First-principles data

Formula & Symmetry & System & Method & Remark & Result & lab value \\
\hline
Hg3SSe2 & P3m1 & - & CAM-B3LYP & - & calculated minimum vertical band gap 2.236 eV & - \\
Be3HgZn3S7 & R3m & - & TASK & - & calculated minimum vertical band gap 2.417 eV & - \\
rocksalt LaN & No. 225 & - & DFT-r2SCAN & - & calculated minimum vertical band gap 0.205 eV & - \\
Ga3AlPAs3 & Pmm2 & -3% uniaxial strain along [100] & DFT-HSE06 & - & calculated minimum vertical band gap 1.727 eV; energy difference ΔE with respect to the unstrained lattice 8.665 meV/atom; uniaxial stress (+ tensile, − compressive) -4.114 GPa & - \\
ZnCaSeTe & No. 160 & - & DFT-HSE06 & - & calculated minimum vertical band gap 1.129 eV & - \\
β-TaNO & No. 14 & at 5 gigapascals & DFT-HSE06 & - & calculated minimum vertical band gap 3.376 eV & TaNO (P21/c) at ambient pressure: smallest direct gap = 2.67 eV (powder, optical) \\
HfSrO3 & No. 186 & at 15 gigapascals & DFT-HSE06 & - & calculated minimum vertical band gap 3.996 eV & HfSrO3 (Pnma): band gap = 6.1 eV (film, spectroscopic ellipsometry) \\
LiScHf2O6 & R3 & - & DFT-HSE06 & - & calculated minimum vertical band gap 6.494 eV & - \\
RuO4 & No. 15 & - & HSE06+D3(BJ) & - & calculated minimum vertical band gap 3.570 eV & - \\
orthorhombic AlAgO2 & - & - & M08-SO & - & calculated minimum vertical band gap 5.335 eV & - \\
Al4AsSb3 & No. 121 & - & CAM-B3LYP & - & calculated minimum vertical band gap 4.183 eV & - \\
InScS2 & No. 160 & at 2 gigapascals & DFT-HSE06 & - & calculated minimum vertical band gap 2.075 eV & - \\
C15H15N3O2 & No. 2 & at 1 gigapascals & HSE06+D3(BJ) & - & calculated minimum vertical band gap 2.038 eV; orientationally averaged effective hole mass (harmonic average) 2.231 m₀ & - \\
PbRb2F2I4 & No. 139 & - & r²SCANh & - & calculated minimum vertical band gap 1.258 eV & - \\
Al6Si5 & No. 167 & uniaxial strain ε = +1% along [0001] & DFT-PBEsol & - & calculated minimum vertical band gap 0.759 eV & - \\
MoSeTe & No. 164 & - & HSE06+D3(BJ) & - & calculated minimum vertical band gap 0.795 eV & - \\
Na2ZnGeTe4 & I-4 & - & B3LYP & - & calculated minimum vertical band gap 2.355 eV & - \\
AlLaS3 & No. 167 & uniaxial strain ε = +3% along [1-100] & MN15 & doubtful: the cells may differ in a second way, such as a distortion that only some of them made, so their differences needn't come from the stated change & calculated minimum vertical band gap 4.129 eV & - \\
VNbTi2O8F2 & No. 8 & using the Zr2NbVO8F2 cell parameters & HSE12s & - & calculated minimum vertical band gap 4.164 eV & - \\
C8H10S4 & No. 4 & - & rVV10 & - & calculated minimum vertical band gap 1.862 eV & - \\
SbTeBr & No. 156 & - & DD-RSH-CAM & - & calculated minimum vertical band gap 1.269 eV; median optical transition energy E_med 3.674 eV & - \\
C3H3IN2O3 & No. 11 & - & DFT (LDA) & - & calculated minimum vertical band gap 2.470 eV & - \\
PdCa2H4 & No. 139 & - & evGW0@r²SCAN & - & calculated minimum vertical band gap 0.827 eV & - \\
Zn2MgSSe2 & No. 156 & - & DFT-HSE06 & - & calculated minimum vertical band gap 1.504 eV & - \\